Simulation summary

rhombohedral Ti2Hf2CN3 (space group #166), +1.5% [0001] uniaxial strain | PBE | unit-cell parameter a 3.139 Å | lattice parameter c 30.90 Å | mass density 9.573 g/cm³ | mean nearest-neighbour distance 2.210 Å | shortest Ti–neighbor distance in the first coordination shell 2.157 Å | first-shell Ti bond distance (max.) 2.212 Å
Nb3AsP2 (space group Cm), Cm order with 50% unlike pairs | PET-OMAD-S (machine-learned potential) | formation enthalpy -0.98 eV per atom
trigonal AlIn7P3Sb5 (space group #156), +1.6% equibiaxial strain in (0001) | vdW-DF2 | V/N 36.2 Å3/atom
SnBiSbSe4 (space group R3m) | LDA (remark: doubtful: the gap is so narrow that the bands may be crossed or inverted) | calculated direct band gap 0.094 eV
Ruddlesden-Popper TiSr2O4 (space group #139), +1% equibiaxial strain in (110) | PBE | lowest zone-center optical phonon frequency (negative if imaginary) 79.36 cm⁻¹ | average high-frequency dielectric constant 5.004 | direction-averaged n(0) 2.237 [experiment: unstrained TiSr2O4 (I4/mmm): electronic permittivity 4.5 (powder, infrared reflectivity fit)]
orthorhombic Pt2GeSi (space group #31), -3% equibiaxial strain in (001) | PBEsol | calculated energy gap 0.00 eV
C1b NiMnSb | r2SCAN | average DOS within approximately ±0.2 eV of the Fermi level 0.285 states/eV per atom | mean carrier speed at the Fermi energy 7.774 10⁵ m/s | spin polarization near E_F 56.05 % | largest atomic spin magnetic moment 3.949 μB [experiment: ordered moment 3.79 μB (for Mn, at 15 K, by polarised neutron scattering)]
trigonal Al2Ga3InP6 (space group #156) | r2SCAN | calculated energy gap 1.40 eV
monoclinic SnGe3Se4 (space group #6), at the lattice parameters of SnGe3S4 | rev-vdW-DF2 | mean nearest-neighbour distance 2.581 Å | mean bond length between the Se site and its 3 nearest neighbours 2.620 Å
trigonal Ga3InSe2S2 (space group #156), -3% [1-100] uniaxial strain | PBE+D3(BJ) (remark: without LO-TO splitting) | ω_max(Γ) 328 cm⁻¹
rhombohedral MgCaS2 (space group #166), at the lattice parameters of SrMgS2 | MACE-MPA-0 (machine-learned potential) | bulk modulus B_0 41 GPa
trigonal SiGe (space group #156) | PBEsol | V/N 21.2 Å3/atom
CuCo2O4 (space group R3m), +3% uniaxial strain along [0001] | PBEsol | net magnetic moment μ 0.15 μB per atom
monoclinic MnCdS2 (space group #8) | PBEsol | electron band mass 0.26 m₀
monoclinic TiSiN2O (space group #9), uniaxially strained by +1% along [001], zero transverse strain | PBE+rVV10L | calculated energy gap 2.46 eV
orthorhombic Ti8CN3 (space group #21), +2% equibiaxial strain in (001) | PET-MAD-S 1.6 (machine-learned potential) | ΔE vs. the undeformed cell 9.586 meV/atom | mean biaxial stress (tension positive) 5.930 GPa
orthorhombic Zr3HfO8 (space group #38) | PBEsol | calculated energy gap 4.05 eV
orthorhombic Al4MoTi (space group #22) | PBE | unit-cell parameter a 5.029 Å | unit-cell parameter b 8.366 Å | lattice parameter c 9.131 Å | mass density 4.352 g/cm³ | mean nearest-neighbour distance 2.693 Å
AgAu2 (space group Immm), -1.5% biaxial strain in the (001) plane | revPBE | average DOS within approximately ±0.2 eV of the Fermi level 0.262 states/eV per atom | mean carrier speed at the Fermi energy 12.30 10⁵ m/s
tetragonal PdO2 (space group #141), -1% [001] uniaxial strain | PBE | average DOS within approximately ±0.2 eV of the Fermi level 0.578 states/eV per atom | ΔE vs. the undeformed cell 0.943 meV/atom | applied uniaxial stress (σ > 0 for tension) -1.964 GPa
Au2InSn2Sb (space group P-4m2) | MACE-MPA-0 (machine-learned potential) | C44 2.41 GPa
α-AlNaO2, -1% [1-100] uniaxial strain | PET-OMat-S (machine-learned potential) | V/N 9.7 Å3/atom
hexagonal CuSe (space group #194), optimized from the NiAs prototype | MACE-MPA-0 (machine-learned potential) | energy difference ΔE with respect to the P63/mmc phase 70.79 meV/atom
rhombohedral In2NAs (space group #160), -3% equibiaxial strain in (0001) | LDA | V/N 20.3 Å3/atom